* CaLaIr [P3m1], on the lattice of SrLaIr: vdW-DF-C09 density of states within about 0.2 eV of the Fermi energy 0.408 states/eV per atom, mean magnitude of the group velocity on the Fermi surface 3.125 10⁵ m/s
* RhNaRb₂I₄Br₂ [C2/m, No. 12]: hybrid DFT (HSE06) (remark: doubtful: it includes the strain energy of another functional's geometry) alloy formation enthalpy from the P-3m1 parent compounds Rb₂NaRhBr₆ and Rb₂NaRhI₆ 2.473 meV per atom
* Sc₂SrO₄ [Fd-3m, No. 227]: mTASK computed bandgap 5.19 eV
* OsO4 [I-42m], at 6 GPa: HSE06+D3 mean atomic volume 13.2 Å^3/atom [measured: OsO4 (C2) at ambient pressure: volume 16.43 Å³/atom (diffraction)]
* BaLi₄P₂ [R-3m, No. 166]: DFT (PBEsol) compression modulus 42 GPa
* Zr2N2Se [P63/mmc], at 12 GPa: hybrid DFT (HSE06) (remark: without LO-TO splitting) ω_max(Γ) 691 cm-1
* IrNaTe₂ [P-3m1, No. 164]: hybrid DFT (HSE06) effective mass of electrons 0.26 m_0
* Ag₂LaGeSi [I4mm, No. 107], +2.4% biaxial strain in (001), no Poisson relaxation: DFT (r2SCAN) softest optical mode frequency at q = 0 (negative if unstable) 63.82 cm-1
* Zr₂CaTeO₈ [Cmmm, No. 65], -3% biaxial strain parallel to (001): DFT (PBEsol) (remark: without LO-TO splitting) ω_max(Γ) 827 cm-1
* Li2CuPS4 [I-4]: PET-OMAD-S (machine-learned potential) ΔHf -0.75 eV per atom
* AlSnNaF₆ [P1, No. 1]: AM05 (remark: doubtful: it includes the strain energy of another functional's geometry) ΔHf -2.84 eV per atom
* CuAl3As2Se2 [P-4m2]: HISS computed smallest direct gap 2.394 eV